DFT results

crystal	space group	case	method	remark	result	lab value
1T-TiSe2	P-3m1	neutral Se interstitial, 27-atom cell	r²SCAN+D3(BJ)-ATM	-	density of states within about 0.4 eV of the Fermi energy 0.354 states/eV per atom	-
Co2PdPt	Pmmm, orthorhombic	(110) surface plane, film 6.5 angstroms in thickness	r²SCAN+rVV10	-	density of states within about 0.2 eV of the Fermi energy 0.898 states/eV per atom; degree of spin polarisation around E_F -69.49 %; maximum local spin moment 2.228 μ_B	-
ordered Sn0.5Si0.5S2	I-4, tetragonal	-	PET-OMAD-S (machine-learned potential)	-	mixing enthalpy with respect to I-42d SnS2 and I-42d SiS2 -16.36 meV atom⁻¹	-
TaMoS4	P-6m2, hexagonal	-	PBE	-	density of states within about 0.4 eV of the Fermi energy 0.329 states/eV per atom	-
YScSi2O7	C2, monoclinic	-	r2SCAN	-	volume per atom 12.2 Å^3/atom	-
ordered MoSe1.75S0.25	R3m, rhombohedral	nanosheet, number of layers: 1	PBE+D3(BJ)	doubtful	E_vac − E_VBM 5.27 eV	-
WC	-	thin (11-20)-oriented layer, ~9 Å thick, outermost C replaced by P	r2SCAN	-	work function 5.11 eV	-
MoN	P6_3/mmc, hexagonal	neutral Mo-site vacancy (site 1 of 2), supercell size: 32 atoms, chemical potential limit: N-rich	LDA	doubtful: it includes the strain energy of another functional's geometry	energy of formation 0.38 eV	-
TiGe2O6	C2	-	PBE	-	heat of formation -2.05 eV/atom	-
Bi2LuO4Cl	P4/mmm, tetragonal	S-for-Cl substitution, site fraction 1/4	PBE	-	unit-cell edge length a 3.848 Å; unit-cell edge length c 8.968 Å; doped-site bond distance d_avg, averaged over the 20 nearest neighbours 3.592 Å; atomic volume change ΔΩ/Ω_0 -1.153 %	-
Ag3ClBr2	P-3m1	Hg substituting for Ag (next to 3 Br and 3 Cl), 1 in 12	PBE	doubtful	M_tot per cell 0.102 μ_B; maximum local spin moment 0.032 μ_B	-
LiAgF2	I-42d	(110) surface, 9.2 Å film	HSE06@PBE	-	E_vac − E_VBM 7.78 eV	-
NaNO2	Imm2, orthorhombic	neutral interstitial Na, 32 atoms per supercell, pure elements as reference	PBEsol	-	energy of formation 0.01 eV	-
CoAsP	P2_1, monoclinic	-	PBE	-	volume per atom 14.5 Å^3/atom	-
GeSb2SeTe3	-	nanosheet	r2SCAN	doubtful	EA 3.94 eV	-
ZrTiO4	C2/m	-	r2SCAN	-	computed energy gap 3.32 eV	ZrTiO4 (alloy, Pbcn): band gap = 3.65 eV (diffuse reflectance at room temperature)
SnHfGeSiO8	Pmmm, orthorhombic	-	PBE	doubtful: it includes the strain energy of another functional's geometry	heat of formation -2.11 eV/atom	-
In5P4As	Imm2	(100) surface, 6.4 Å film	PBE	-	EA 4.46 eV	-
GeSb2S4	R3m, rhombohedral	neutral S-site vacancy (site 2 of 4), 28 atoms per supercell, pure elements as reference	SCAN	doubtful: it includes the strain energy of another functional's geometry	energy of formation 1.35 eV	-
MgSiO3	C2/m, monoclinic	(100) surface plane, film 12.6 angstroms in thickness	PBE	-	surface energy per unit area 0.12 J/m2	-
BC8 C	-	(001) surface plane, H-passivated thin film, t = 6.7 Å	SCC-DFTB+LJ (tight binding)	-	computed minimum vertical band gap 5.780 eV	bulk C (diamond, Fd-3m): smallest direct gap = 7.5 eV (approximate)
NiMnAs	F-43m, cubic	(110) surface plane, film 10.0 angstroms in thickness	PBE	doubtful: the average over energy may be far from the value at the Fermi level itself, and can even change the other way	degree of spin polarisation around E_F 69.46 %	-
MoSiC2	P6_3mc, hexagonal	-	MACE-MPA-0 (machine-learned potential)	-	softest optical mode frequency at q = 0 (negative if unstable) 80.55 1/cm	-
NiPS3	C2/m, monoclinic	-	LDA	-	maximum local spin moment 0.892 μ_B	ordered moment = 1.05 μB (for Ni, by neutron diffraction)
ordered Ga0.75Al0.25Sb	R3m, rhombohedral	Ti-for-Ga substitution (site 1 of 3), site fraction 1/12	PBE	-	M_tot per cell 0.923 μ_B; maximum local spin moment 0.723 μ_B	-
HfPtSe2Te2	P3m1	Sb substituting for Te (next to 3 Pt), 1 in 8	optB88-vdW	doubtful: it includes the strain energy of another functional's geometry	energy of substitution 0.55 eV	-
AlGaInP3	Cm, monoclinic	-	HSE06@PBE	-	computed energy gap 2.24 eV	-
AlB2-type HfB2	P6/mmm, hexagonal	neutral O at an interstitial site, 24-atom supercell	SCAN	-	density of states within about 0.4 eV of the Fermi energy 0.131 states/eV per atom	-
Si3CGe2	P3m1, trigonal	neutral interstitial C, 24 atoms per supercell, pure elements as reference	PBE	doubtful: it includes the strain energy of another functional's geometry	energy of formation 1.45 eV	-
ordered Hf0.5Zr0.5N	P-6m2, hexagonal	(11-20) surface plane, film 6.3 angstroms in thickness	PBE	-	work function 3.72 eV	-
Co4SiV	Pmc21	-	PET-OMat-S (machine-learned potential)	-	G_VRH 91.52 GPa; VRH Young's modulus 240.7 GPa; ω_max(Γ) of the simulation cell 389.1 1/cm; Poisson's ratio (Hill) 0.315; longitudinal acoustic velocity (polycrystalline average) 6.512 km s⁻¹; shear sound speed (polycrystalline) 3.385 km s⁻¹	-
LiAsSe2	Cc, monoclinic	(010) surface plane, film 8.1 angstroms in thickness	HSE06+D3(BJ)	-	computed energy gap 1.29 eV	bulk LiAsSe2 (Cc): band gap = 1.06 eV (powder)